According to PBE, tetragonal NaAgPdH₄ in #131 (remark: doubtful) has a direction-averaged optical dielectric constant of 5.523.

According to PBE, cubic Cs₂NaLuCl₆ in #225 (lattice parameters set to Cs₂NaLaCl₆ values) has a direction-averaged optical dielectric constant of 2.572, a zero-frequency electronic refractive index (directional average) of 1.604 and a signed birefringence (n_ε − n_ω) of 0.000.

According to PBE, B3 magnesium monosulfide has a direction-averaged optical dielectric constant of 4.064, a zero-frequency electronic refractive index (directional average) of 2.016 and a signed birefringence (n_ε − n_ω) of 0.000. As measured, MgS (Fm-3m) has a refractive index of 2.271 (at 589 nm, 298 K). As measured, MgS (rock salt, Fm-3m) has an electronic permittivity of 5.1.

At the PBE level, beta-disodium disulfide (uniaxially strained by -1% along [0001]) (remark: doubtful) shows a direction-averaged optical dielectric constant of 4.094 and a zero-frequency electronic refractive index (directional average) of 2.023.

At the LDA level, B1 rubidium hydride shows a direction-averaged optical dielectric constant of 3.053, a zero-frequency electronic refractive index (directional average) of 1.747 and a signed birefringence (n_ε − n_ω) of 0.000.

At the PBEsol level, trigonal InAlPAs in #156 (remark: doubtful) shows a direction-averaged optical dielectric constant of 10.20.

At the PBE+D3(BJ) level, zinc-blende gallium monophosphide shows a direction-averaged optical dielectric constant of 10.36, a zero-frequency electronic refractive index (directional average) of 3.219 and a signed birefringence (n_ε − n_ω) of 0.000. Measurements on it find an electronic permittivity of 9.11 (zincblende, 300 K, derived from refractive index data) and a refractive index of 3.3 (at 1-2 THz).

According to LDA, trigonal barium metaantimonate in #162 has a direction-averaged optical dielectric constant of 3.552, a zero-frequency electronic refractive index (directional average) of 1.885 and a signed birefringence (n_ε − n_ω) of -0.153.

At the r²SCAN level, ZrTiCo2Bi2 in P-4m2 (on the lattice of ZrTiCo2Sb2) (remark: doubtful) shows a direction-averaged optical dielectric constant of 18.80 and a zero-frequency electronic refractive index (directional average) of 4.336.

At the PBEsol level, rhombohedral La₂NiZnO₆ in #148 (+3% [0001] uniaxial strain, lateral dimensions fixed) (remark: doubtful) shows a direction-averaged optical dielectric constant of 10.15 and a zero-frequency electronic refractive index (directional average) of 3.186.

At the PBEsol level, cubic cadmium monosulfide in #216 (remark: doubtful) shows a direction-averaged optical dielectric constant of 6.582 and a zero-frequency electronic refractive index (directional average) of 2.566. Experiment gives it an electronic permittivity of 5.27 (zincblende) and a refractive index of 2.5 (hawleyite, at 589 nm).

According to PBE, rhombohedral ordered Sc₀.₅In₀.₅N in #166 has a direction-averaged optical dielectric constant of 8.950.

At the PBEsol level, β-quartz-type beryllium difluoride shows a direction-averaged optical dielectric constant of 1.752, a zero-frequency electronic refractive index (directional average) of 1.323 and a signed birefringence (n_ε − n_ω) of 0.003. When BeF2 (amorphous) is measured, the refractive index is 1.275 (visible light, printed wavelength doubtful).

At the PBEsol level, rhombohedral BaTiO3 in R3m shows a direction-averaged optical dielectric constant of 5.570, a zero-frequency electronic refractive index (directional average) of 2.360 and a signed birefringence (n_ε − n_ω) of -0.146. Measurements on BaTiO3 (P4mm) find an electronic permittivity of 5.8 (from n squared) and a refractive index of 2.4 (average index). Measurements on BaTiO3 (tetragonal, P4mm) find a size of the birefringence of 0.073 (single crystal, 293 K, average of four crystals, optically negative).

According to PBE, zinc-blende ZnS in #216 (at 2 gigapascals) has a direction-averaged optical dielectric constant of 5.904. Measurements on ZnS (zinc blende, F-43m) at ambient pressure find an electronic permittivity of 5.1.

At the PBEsol level, CdPb2SeTe2 in P3m1 shows a direction-averaged optical dielectric constant of 9.240 and a zero-frequency electronic refractive index (directional average) of 3.040.

At the PBEsol level, A-lanthanum sesquioxide shows a direction-averaged optical dielectric constant of 4.809. In the lab, it shows an electronic permittivity of 4 (from refractive index squared).

At the LDA level, tetragonal tin(IV) oxide in #137 (remark: doubtful) shows a direction-averaged optical dielectric constant of 5.348 and a zero-frequency electronic refractive index (directional average) of 2.312. In the lab, SnO2 (P42/mnm) shows an electronic permittivity of 4.05 (average over crystal directions). In the lab, SnO2 (rutile, P42/mnm) shows a refractive index of 2.006.

At the PBE+D3(BJ) level, W4S7Se in P3m1 (+2.4% biaxial strain in the (0001) plane, other dimensions held) (remark: doubtful) shows a direction-averaged optical dielectric constant of 12.02.

According to PBEsol, HfSnO4 in Pmma has a direction-averaged optical dielectric constant of 3.038, a zero-frequency electronic refractive index (directional average) of 1.743 and a frequency of the lowest Γ-point optical mode (negative values denote imaginary frequencies) of 14.82 1/cm.

According to PBEsol, trigonal CaCd₂P₂ in #164 (uniaxially strained by -0.8% along [112̄0]) (remark: doubtful) has a direction-averaged optical dielectric constant of 12.11 and a zero-frequency electronic refractive index (directional average) of 3.480.

At the PBEsol level, tetragonal NaMgAs in #129 (remark: doubtful) shows a direction-averaged optical dielectric constant of 8.236.

At the PBE+D3(BJ) level, rhombohedral bismuth sulphide in #166 (remark: doubtful) shows a direction-averaged optical dielectric constant of 14.45 and a zero-frequency electronic refractive index (directional average) of 3.802. Measurements on Bi2S3 (orthorhombic, Pnma) find an electronic permittivity of 10.9.

According to PBEsol, rutile germanium(IV) oxide (+1.5% [001] uniaxial strain, lateral dimensions fixed) (remark: doubtful) has a direction-averaged optical dielectric constant of 4.541 and a zero-frequency electronic refractive index (directional average) of 2.131. Experiment gives unstrained GeO2 (P42/mnm) an electronic permittivity of 4.1 (in the basal plane). Experiment gives unstrained GeO2 (crystalline, 6-coordinated Ge, P42/mnm) a refractive index of 2.016 (at 589 nm, mean over crystal directions if anisotropic).